Calculations on Mn<sub>2</sub>CoIrPt<sub>4</sub> in P4/mmm (m/n superlattice, m = 1, n = 1) with DFT-HSE06 yield a computed band gap of 0.00 eV.
Calculations on LiYbAg2P2 in P-3m1 with DFT-HSE06 yield a computed band gap of 0.00 eV.
With HSE06+D3(BJ), we obtain for a freestanding sheet of Ni<sub>2</sub>AsSe<sub>2</sub> a computed band gap of 0.00 eV.
With HSE06+D3(BJ), we obtain for 2H-tantalum(IV) sulfide a computed band gap of 0.00 eV.
With DFT-r2SCAN, we obtain for Cu<sub>2</sub>AlGaO<sub>4</sub> in P2/m (m/n superlattice, m = 1, n = 1) a computed band gap of 1.79 eV. In the lab, CuAl0.5Ga0.5O2 (alloy, R-3m) shows a band gap of 2.84 eV (optical absorption).
Calculations on A15 V3Sn in Pm-3n with r2SCAN+rVV10 yield a computed band gap of 0.00 eV. In the lab, it shows a band gap of 0 eV (a metal, no gap).
Calculations on a freestanding sheet of CaMgSbI with HSE06+D3 yield a computed band gap of 2.10 eV.
With DFT-HSE06, we obtain for Mg<sub>2</sub>TiGeO<sub>6</sub> in Amm2 (m/n superlattice, m = 2, n = 2) a computed band gap of 3.81 eV.
Calculations on Cs2CAs2 in C2/m with DFT-r2SCAN yield a computed band gap of 1.63 eV.
Calculations on Cs<sub>2</sub>Pb<sub>2</sub>AsP in R3m (m/n superlattice, m = 1, n = 1) with DFT-HSE06 yield a computed band gap of 0.79 eV.
With QSGW, we obtain for rock-salt KCl in Fm-3m a computed band gap of 9.16 eV. As measured, it has a band gap of 8.4 eV (direct).
Calculations on delafossite AgAlO2 in R-3m with DFT-HSE06 yield a computed band gap of 2.84 eV. In the lab, AgAlO2 (R-3m) shows an optical gap of 3.6 eV (powder, diffuse reflectance).